La-123 (La-123), at 2.5 GPa by DFT (PBEsol) (remark: doubtful) → density of states within about 0.4 eV of the Fermi level 0.345 states/eV per atom
ordered Cd0.5Hg0.5S (P3m1, #156), -1.2% biaxial strain in the (10-10) plane by PET-OMAD-S (machine-learned potential) → lowest optical phonon at the zone centre (negative if imaginary) 26.43 cm⁻¹
Ag6AsO8P (P23, #195), at 4 GPa by MACE-MPA-0 (machine-learned potential) → volume 14.2 Å³/atom
orthorhombic strontium hydride, -3.6% biaxial strain in the (001) plane by WC → volume 13.6 Å³/atom; vs experimental value: unstrained SrH2 (Pnma): volume = 14.93 Å³/atom (293 K, diffraction)
Co3Al (P-3m1) by DFT (PBE) (remark: not the ground state) → lattice constant a 2.594 Å, lattice constant c 7.959 Å, density 7.299 g/cm³, mean distance to the nearest neighbour 2.474 Å
BiClMnS2 (C2/m, #12), +1% biaxial strain in the (001) plane by DFT (PBEsol) → volume 21.8 Å³/atom; vs experimental value: unstrained BiClMnS2 (Pnma): volume = 22.68 Å³/atom (diffraction)
Ce3HfO8 (P4/mmm, #123) by DFT (PBE) → volume 12.9 Å³/atom
O3-NaO2V, +1.5% biaxial strain in the (001) plane by DFT (PBEsol) (remark: not the ground state) → calculated band gap 0.00 eV
hexagonal Sb2Ge2Te5 (P-3m1) by rev-vdW-DF2 → density 6.291 g/cm³, mean distance to the nearest neighbour 3.003 Å, lattice constant a 4.276 Å, lattice constant c 17.12 Å, mean distance from the Sb site to its 6 nearest neighbours 3.103 Å; vs experimental value: density = 6.441 g/cm³ (trigonal, X-ray density), a = 4.226, c = 17.281 Å (trigonal, single crystal)
ordered Hf1.5Zr1.5O (C2, #5), -2% biaxial strain in the (001) plane by SevenNet-l3i5 (machine-learned potential) → volume 17.6 Å³/atom
SrGdO2Br (Cmcm) by PBE+U → net moment 0.00 μB/atom
LiNi (Pm-3m), on the lattice of LiAu by DFT (PBE) → mean distance to the nearest neighbour 2.708 Å, mean distance from the Ni site to its 8 nearest neighbours 2.708 Å
hcp palladium, started as hcp by SCAN → density of states within about 0.2 eV of the Fermi level 2.174 states/eV per atom, mean Fermi velocity 2.633 10⁵ m/s, energy relative to the fcc structure 35.39 meV/atom
Pb4Se5Sn (R-3m, #166) by DFT (PBE) (remark: doubtful: the gap is so narrow that the bands may be inverted) → mean electron mass 0.11 m_e
HfO6PbSr2 (Amm2, #38), on the lattice of Sr2HfTiO6 by DFT (PBEsol) → mean electron mass 0.29 m_e
SnMoN2Br2 (P-6m2) by MACE-MPA-0 (machine-learned potential) → volume 22.4 Å³/atom
B2N3Sc (Fmm2, #42) by vdW-DF-cx → volume 9.7 Å³/atom
Ge4SSe3 (Pm), +1% uniaxial strain along [001] by rev-vdW-DF2 → longest distance from Se to its first shell of neighbours 2.603 Å, mean transverse strain -0.123 %
K2NbO6Sb (P4/mmm, #123) by SevenNet-0 (machine-learned potential) → volume 13.3 Å³/atom
zinc-blende gallium phosphide, +3% shear strain between [110] and [001] by DFT (PBEsol) (remark: without LO-TO splitting) → top optical phonon 362 cm-1; vs experimental value: unstrained GaP (zinc blende, F-43m): highest zone-centre phonon = 367 cm⁻¹ (Raman spectroscopy)
ordered Pt2Ge0.75Si0.25 (Pmm2, #25) by MACE-MPA-0 (machine-learned potential) (remark: doubtful: it relaxed to a cell whose proportions differ from the given one's by over 8%) → lowest optical phonon at the zone centre (negative if imaginary) -108.1 cm⁻¹
cadmium aluminate (CdAl2O4) (Fd-3m, #227), on the lattice of ZnAl2O4 by WC → calculated band gap 3.28 eV
Al2PAs (P3m1), +3.6% shear strain between [0001] and [1-100] by GLLB-SC → calculated band gap 2.80 eV
Pb4GeSn3 (P2), +2% uniaxial strain along [001] by DFT (r2SCAN) → volume 37.1 Å³/atom
N3Nb2Ta (Pmn21, #31), +0.8% biaxial strain in the (001) plane by DFT (r2SCAN) → lattice constant a 2.972 Å, lattice constant b 8.712 Å, lattice constant c 5.085 Å, density 10.31 g/cm³, mean distance to the nearest neighbour 2.229 Å, shortest distance from Nb to its first shell of neighbours 2.228 Å
Sn3C2Ge (P63mc), +1.5% biaxial strain in the (11-20) plane by PET-OMAD-S (machine-learned potential) → volume 19.7 Å³/atom
NbSe4W (Cmmm, #65) by DFT (PBEsol) → lattice constant a 8.790 Å, lattice constant b 8.858 Å, lattice constant c 3.345 Å, density 7.557 g/cm³, mean distance to the nearest neighbour 2.501 Å
SrAgBi (P63/mmc) by DFT (PBEsol) → energy of formation -0.65 eV/atom
ordered Ge0.5Si0.5O2 (P21, #4) by DFT (PBE) → volume 15.4 Å³/atom
MoSSe (P-3m1, #164) by PBE+D3(BJ) → volume 18.4 Å³/atom
Cu3MgO4 (P3m1, #156) by MACE-MPA-0 (machine-learned potential) → elastic constant C44 18.90 GPa, Poisson's ratio (Hill average) 0.420, longitudinal speed of sound in a polycrystal 5.599 km/s, transverse speed of sound in a polycrystal 2.076 km/s, elastic Debye temperature 308.5 K
AuP3Zn (C2/m, #12) by DFT (PBEsol) → lattice constant a 5.969 Å, lattice constant b 14.74 Å, lattice constant c 4.612 Å, density 6.579 g/cm³, mean distance to the nearest neighbour 2.279 Å, β of the conventional cell 117.8 °